Calculated properties

* rhombohedral Mg7Se2Te5 in R3m, No. 160: DFT-PBEsol directionally averaged hole effective mass (harmonic mean) 0.535 m_0
* Ga4Se3STe2 in Cm: DSH calculated Eg 3.02 eV
* cubic ordered Mg0.25Cd0.75O in P-43m, No. 215: PBEsol+D3(BJ) calculated Eg 0.42 eV
* orthorhombic MoTe4Zr in Pmmn, No. 59: SCAN+rVV10 near-Fermi-level density of states (DOS, window half-width ≈ 0.4 eV) 0.620 states/eV per atom
* MgPd2Ga in P4/mmm: DFT-PBEsol E_f -0.71 eV per atom
* Cu2ZrTe3 in C2/m: hybrid DFT (HSE06) cell volume per atom 25.6 Å^3/atom
* tetragonal AlMoNb2 in P4/mmm, No. 123: DFT (r2SCAN) calculated Eg 0.00 eV
* tetragonal AsO8SbScY in I-4m2, No. 119: TASK calculated minimum direct band gap 4.285 eV
* rhombohedral BrH2La in R-3m, No. 166: PET-MAD-S 1.6+D3(BJ) (machine-learned potential) lowest ω_opt(Γ) (< 0 if imaginary) 42.20 cm⁻¹
* ZrV2Ga4 in I4/mmm: DFT (r2SCAN) phonon resistivity ρph perpendicular to c at T = 300 K 39.08 μΩ-cm, ρc (phonon-limited, 300 K) 39.65 μΩ-cm, λep 0.172, electronic mean free path at T = 300 K 9.743 nm
* CdIn2Te4 in I-42m: TM cell volume per atom 34.7 Å^3/atom; vs experimental value: CdIn2Te4 (I-4): volume 34.10 Å³/atom (diffraction)
* anti-NiAs-type NNb: PET-OMAD-S (machine-learned potential) second-order elastic constant C44 187.6 GPa, polycrystalline Poisson's ratio ν (Hill average) 0.256, longitudinal wave velocity of the polycrystalline aggregate 7.848 km/s, transverse sound velocity vt of the polycrystalline aggregate 4.495 km/s, Debye temperature from elastic constants 680.1 K; vs experimental value: NNb (hexagonal epsilon-NNb, P63/mmc): Poisson's ratio 0.272 (ceramic, 300 K, ultrasonic interferometry), longitudinal speed of sound 8.77 km/s (ceramic, 300 K, ultrasonic interferometry), transverse speed of sound 4.91 km/s (ceramic, 300 K, ultrasonic interferometry), Debye temperature 738 K (ceramic, 300 K, from elastic constants, ultrasonic interferometry)
* hexagonal BaGeZn in P63/mmc, No. 194, fixed CaZnGe cell: PET-MAD-S 1.6 (machine-learned potential) (remark: without LO-TO splitting) highest Γ-point phonon frequency 253 cm⁻¹
* tetragonal IrPt3Si2 in P-4m2, No. 115: HSE12s lowest ω_opt(Γ) (< 0 if imaginary) 96.19 cm⁻¹
* monoclinic PbS4Sn in P21/c, No. 14: OFR2 (remark: doubtful: the cell and its end members may not have kept one structure) mixing enthalpy with respect to Pa-3 PbS2 and Pa-3 SnS2 -1.428 meV/atom
* tetragonal Cu2RuV in P4/mmm, No. 123: RPA@r²SCAN E_f 0.03 eV per atom
* YSc2Pd3 in P4/mmm: DFT-PBEsol second-order elastic constant C33 169.3 GPa, second-order elastic constant C44 39.38 GPa, ħω_p (directional average) 5.864 eV, ab-plane unscreened plasma frequency 5.972 eV, unscreened plasma frequency along c 5.643 eV, mean ρ0 × λ over crystal directions 8.941 10⁻¹⁶ Ω m²
* trigonal AlGa4P6Sc in P3m1, No. 156: DFT (r2SCAN) (remark: doubtful) electron band mass 1.55 m_0
* tetragonal AlGaIn2Sb4 in P-4m2, No. 115: mBJ directionally averaged hole effective mass (harmonic mean) 0.121 m_0
* WTi3Si3Ge in Pm: PET-OMat-S (machine-learned potential) bulk modulus 147 GPa
* Be2Zn2Te3Se in Pm: M06 calculated Eg 3.08 eV
* zinc-blende Si0.5Ge0.5 in F-43m, No. 216, 6 GPa: PBE0-1/3 calculated minimum direct band gap 4.462 eV
* cubic CaInLiY in F-43m, No. 216, fixed CaLiScIn cell: BEEF-vdW lowest ω_opt(Γ) (< 0 if imaginary) 106.4 cm⁻¹
* trigonal GeI6InSb in P312, No. 149: DFT (r2SCAN) calculated minimum direct band gap 1.308 eV